Computed values

Q: What does PBEsol+D3(BJ) give for the calcium aluminum tin oxide CaAl₂SnO₆ [R3̄] (P = 3 GPa)?
A: The atomic volume is 12 Å3/atom.

Q: What does r2SCAN give for molybdenum (Mo) [Im3̄m]?
A: The atomic volume is 16 Å3/atom.
Measurements on it find a volume of 15.59 Å³/atom (diffraction).

Task: estimate the PET-OMat-S (machine-learned potential) result for the barium gallium tin oxide BaGa₂SnO₆ [R32].
Answer: atomic volume 12 Å3/atom

Task: estimate the PBE result for beta-tin Si [I41/amd].
Answer: atomic volume 15 Å3/atom
As measured, Si (Fd-3m) has a volume of 20.02 Å³/atom (300 K, diffraction).

Task: estimate the GFN1-xTB (tight binding) result for SnSi₅C₆ [P31m].
Answer: atomic volume 12 Å3/atom

Task: estimate the SCAN result for ordered Cd₀.₅Zn₀.₅O [P3m1].
Answer: atomic volume 14 Å3/atom

Q: What does PET-OMat-S (machine-learned potential) give for the zirconium platinum nickel silicide Zr₂PtNiSi₄ [Pm] (-2% isotropic strain within the (001) plane)?
A: The atomic volume is 15 Å3/atom.

Q: What does r2SCAN give for fcc iridium?
A: The atomic volume is 14 Å3/atom.
In the lab, Ir (Fm-3m) shows a volume of 14.15 Å³/atom (diffraction).